Calculations on orthorhombic In$_2$Al$_6$SnSb$_7$ (space group Imm2) (middle pair) with DFT-HSE06 (remark: doubtful: the cells may differ in a second way, such as a distortion that only some of them made, so their differences needn't come from the stated change) yield a calculated width of the largest electronic gap close to E$_F$ of 0.919 eV. Calculations on beta-Y2NCl3 (space group C2/m) with WC yield a calculated width of the largest electronic gap close to E$_F$ of 1.952 eV and a calculated HOMO-LUMO energy gap ΔE$_{HL}$ of 1.952 eV. With DD-r2SCANH, we obtain for a neutral gold-on-arsenic antisite defect ($\mathrm{Au_{As}}$) in rhombohedral K$_3$Au$_3$As$_2$ (space group R$\bar{3}$m) (32-atom cell) a calculated width of the largest electronic gap close to E$_F$ of 1.246 eV and a calculated HOMO-LUMO energy gap ΔE$_{HL}$ of 1.246 eV. With DFT-HSE06, we obtain for hexagonal TeO$_3$ (space group P6$_3$22) a calculated width of the largest electronic gap close to E$_F$ of 1.879 eV and a calculated HOMO-LUMO energy gap ΔE$_{HL}$ of 1.879 eV. Measurements on TeO3 (VF3-type rhombohedral (phase I, beta-TeO3), R-3c) find a band gap of 3.25 eV (powder). Calculations on arsenic on the phosphorus site ($\mathrm{As_{P}}$) in tetragonal ordered ZnSn$_{0.5}$Si$_{0.5}$P$_2$ (space group I$\bar{4}$) (1 in 16) with DFT-HSE06 yield a calculated width of the largest electronic gap close to E$_F$ of 1.921 eV and a calculated HOMO-LUMO energy gap ΔE$_{HL}$ of 1.921 eV. With DFT-HSE06, we obtain for zinc on the indium site ($\mathrm{Zn_{In}}$) in triclinic InGa$_5$Sb$_6$ (space group P1) (1 in 4) a calculated width of the largest electronic gap close to E$_F$ of 0.503 eV and a calculated HOMO-LUMO energy gap ΔE$_{HL}$ of 0.000 eV. With DFT-HSE06, we obtain for tin on the indium site ($\mathrm{Sn_{In}}$) in trigonal ordered In$_{0.125}$Ga$_{0.25}$Al$_{0.625}$N (space group P3m1) (1 in 4) a calculated width of the largest electronic gap close to E$_F$ of 2.362 eV and a calculated HOMO-LUMO energy gap ΔE$_{HL}$ of 0.000 eV. Calculations on monoclinic Sr$_2$H$_3$B$_5$O$_{11}$ (space group C2) with HSEsol yield a calculated width of the largest electronic gap close to E$_F$ of 7.188 eV and a calculated HOMO-LUMO energy gap ΔE$_{HL}$ of 7.188 eV. With DFT-r2SCAN, we obtain for a neutral iodine monovacancy ($\mathrm{V_{I}}$) (2-fold site) in rhombohedral RbYIn$_2$I$_6$ (space group R3) (30-atom cell) a calculated width of the largest electronic gap close to E$_F$ of 1.682 eV and a calculated HOMO-LUMO energy gap ΔE$_{HL}$ of 0.722 eV. Calculations on monoclinic Ga$_3$Al$_3$As$_2$Sb$_4$ (space group Pm) with DFT-r2SCAN yield a calculated width of the largest electronic gap close to E$_F$ of 0.597 eV and a calculated HOMO-LUMO energy gap ΔE$_{HL}$ of 0.597 eV. Calculations on rhombohedral HfSn$_3$S$_7$Se (space group R3m) with DFT-PBEsol yield a calculated width of the largest electronic gap close to E$_F$ of 0.492 eV and a calculated HOMO-LUMO energy gap ΔE$_{HL}$ of 0.492 eV. Calculations on rubidium on the barium site ($\mathrm{Rb_{Ba}}$) (8-fold site) in rhombohedral Ba$_4$IrO$_6$ (space group R$\bar{3}$c) (1 in 16) with DFT-PBEsol yield a calculated width of the largest electronic gap close to E$_F$ of 1.442 eV and a calculated HOMO-LUMO energy gap ΔE$_{HL}$ of 0.000 eV. With HSE06+D3(BJ), we obtain for trigonal Zr$_2$Sn$_2$PtS$_{10}$ (space group P$\bar{3}$m1) a calculated width of the largest electronic gap close to E$_F$ of 1.335 eV and a calculated HOMO-LUMO energy gap ΔE$_{HL}$ of 1.335 eV. Calculations on a neutral Ac vacancy in Ac2SH4 (space group R-3m) (49-atom cell) with DD-r2SCANH (remark: doubtful) yield a calculated width of the largest electronic gap close to E$_F$ of 1.592 eV. Calculations on a neutral Ar interstitial in SrSn2Te3 (space group Pmc21) (24-atom cell) with B3LYP yield a calculated width of the largest electronic gap close to E$_F$ of 1.345 eV and a calculated HOMO-LUMO energy gap ΔE$_{HL}$ of 1.345 eV. Calculations on monoclinic InGaAlSb$_3$ (space group P2) with DD-PBE0+SOC yield a calculated width of the largest electronic gap close to E$_F$ of 0.378 eV and a calculated HOMO-LUMO energy gap ΔE$_{HL}$ of 0.378 eV. With DFT-HSE06, we obtain for rhombohedral SrCaNF (space group R3m) a calculated width of the largest electronic gap close to E$_F$ of 2.871 eV and a calculated HOMO-LUMO energy gap ΔE$_{HL}$ of 2.871 eV. Calculations on thallium on the cadmium site ($\mathrm{Tl_{Cd}}$) in chalcopyrite CdSiAs$_2$ (12.5% Tl) with LAK yield a calculated width of the largest electronic gap close to E$_F$ of 0.663 eV and a calculated HOMO-LUMO energy gap ΔE$_{HL}$ of 0.000 eV. As measured, undoped CdSiAs2 (I-42d) has a band gap of 1.6 eV. With HISS, we obtain for thallium on the indium site ($\mathrm{Tl_{In}}$) in rhombohedral AgInSe$_2$ (space group R$\bar{3}$m) (1 in 7) a calculated width of the largest electronic gap close to E$_F$ of 0.503 eV and a calculated HOMO-LUMO energy gap ΔE$_{HL}$ of 0.503 eV. In the lab, undoped AgInSe2 (chalcopyrite, I-42d) shows a band gap of 1.24 eV (300 K). With HISS, we obtain for Hg substituting for Zn in ilmenite-type ZnTiO3 (space group R-3) (1 in 8) a calculated width of the largest electronic gap close to E$_F$ of 5.266 eV and a calculated HOMO-LUMO energy gap ΔE$_{HL}$ of 5.266 eV. Measurements on undoped ZnTiO3 (R-3) find a band gap of 3.1 eV. With DFT-r2SCAN, we obtain for a neutral cadmium monovacancy ($\mathrm{V_{Cd}}$) (next to 4 S) in tetragonal ordered CdS$_{0.8}$Se$_{0.2}$ (space group I$\bar{4}$) (30-atom cell) (remark: doubtful: the moment doesn't fit the electron count, so bands are partly filled on this k-mesh) a calculated width of the largest electronic gap close to E$_F$ of 1.480 eV and a calculated HOMO-LUMO energy gap ΔE$_{HL}$ of 0.000 eV. Calculations on a neutral titanium monovacancy ($\mathrm{v_{Ti}}$) (6-fold site) in monoclinic HfTi$_2$VO$_8$ (space group Cm) (36-atom cell) with DFT-r2SCAN (remark: doubtful) yield a calculated width of the largest electronic gap close to E$_F$ of 1.193 eV. Calculations on tetragonal FrRb$_2$TaTe$_4$ (space group I$\bar{4}$2m) with PBE0 yield a calculated width of the largest electronic gap close to E$_F$ of 2.736 eV and a calculated HOMO-LUMO energy gap ΔE$_{HL}$ of 2.736 eV. With MS0, we obtain for HfGeO4 (space group I41/a) a calculated width of the largest electronic gap close to E$_F$ of 4.862 eV and a calculated HOMO-LUMO energy gap ΔE$_{HL}$ of 4.862 eV.